When tetragonal Pb₃Zn₂S₅ [I4/mmm] is calculated with HSE06, the density ρ is 6.513 g/cm^3, the mean nearest-neighbour distance is 2.520 angstrom, the lattice constant a is 4.129 angstrom, the cell parameter along the c axis is 27.30 angstrom and the mean bond length between the Zn site and its 6 nearest neighbours is 2.731 angstrom.
We ran r²SCAN on rhombohedral ordered YP₀.₈Sb₀.₂ [R3̄m] and found that its theoretical bandgap energy is 0.00 eV.
We ran r²SCAN on tetragonal Pt₄NiCu₅ [P4/mmm] (biaxial ε∥ = +2%, (001) plane) (remark: doubtful) and found that its DOS near EF (about ±0.2 eV) is 0.856 states/eV per atom, its spin polarisation in the vicinity of the Fermi level is -25.25 % and its maximum local spin moment is 0.564 μB.
We ran LDA on hexagonal FeCo₆Ge [P6̄m2] and found that its magnetization M is 1.13 μB per atom.
We ran PBEsol+DMFT on Zr4Ir2Co [R-3m] and found that its theoretical bandgap energy is 0.00 eV.
We ran SevenNet-l3i5 (machine-learned potential) on trigonal BaIrRhO₆ [P3̄1m] and found that its volume per atom is 15.4 Å3/atom.
When AuAlTe2 [I-42d] is calculated with HSE06, the volume per atom is 30.0 Å3/atom.
We ran r²SCAN on cubic AgAl [P2₁3] and found that its volume per atom is 16.6 Å3/atom. Measurements on AgAl (R-3m) find a volume of 17.18 Å³/atom (diffraction).
When hexagonal NpN [P6₃/mmc] is calculated with PBEsol, the total energy with respect to the NaCl-type structure is 312.7 meV per atom, the Poisson's ratio (Hill) is 0.331, the longitudinal sound speed in the polycrystalline material is 4.006 km s⁻¹, the vt (polycrystal) is 2.015 km s⁻¹ and the Debye temperature from elastic wave velocities is 279.1 K.
We ran r²SCAN on monoclinic Hf₂FeCo₆ [C2/m] (biaxial ε∥ = +3%, (010) plane) and found that its magnetization M is 1.18 μB per atom.
We ran PBEsol on tetragonal Ta₅Co₄Mo [P4/mmm] and found that its DOS near EF (about ±0.2 eV) is 1.074 states/eV per atom.
When Y2C [R-3m] is calculated with PBEsol+SOC, the DOS near EF (about ±0.2 eV) is 0.932 states/eV per atom.
We ran r2SCAN-L on rhombohedral Ba₂TiBiSe₆ [R3̄] (in the Sr₂TiBiSe₆ lattice) (remark: doubtful: the average over energy may be far from the value at the Fermi level itself, and can even change the other way) and found that its DOS near EF (about ±0.2 eV) is 0.623 states/eV per atom.
We ran LDA on Tl4CdHgSi2Se8 [P-42m] (on the lattice of Tl4CdHgSi2Te8) (remark: doubtful) and found that its orientationally averaged effective hole mass (harmonic average) is 1.805 m_0.
We ran PET-OMat-S (machine-learned potential) on hexagonal Hf₂CuCo₃ [P6₃/mmc] and found that its formation energy from the elements is -0.29 eV/atom.
We ran HSE06+D3(BJ) on monoclinic RuO₄ [C2/c] (-0.75% [100] uniaxial strain) and found that its strong optical absorption onset E_onset at 10 μm⁻¹ is 3.667 eV, its R(589 nm) is 18.32 %, its n at 589 nm is 2.497, its extinction coefficient at 589 nm is 0.000, its n at 193 nm is 2.781 and its extinction coefficient at 193 nm is 1.357.